1. SrCuSb (space group P63/mmc): r2SCAN magnetic moment 0.00 μB/atom
2. rubidium lutetium selenide (RbLuSe2) (space group P63mc): r2SCAN+rVV10 volume 29.2 Å³/atom [lab value: RbLuSe2 (R-3m): volume 29.06 Å³/atom (153 K, diffraction)]
3. barium niobium oxide (Ba5Nb2O10) (space group C2221): r2SCAN magnetic moment 0.00 μB/atom
4. zinc gallium telluride (ZnGa7Te8) (space group R3m): r2SCAN volume 30.8 Å³/atom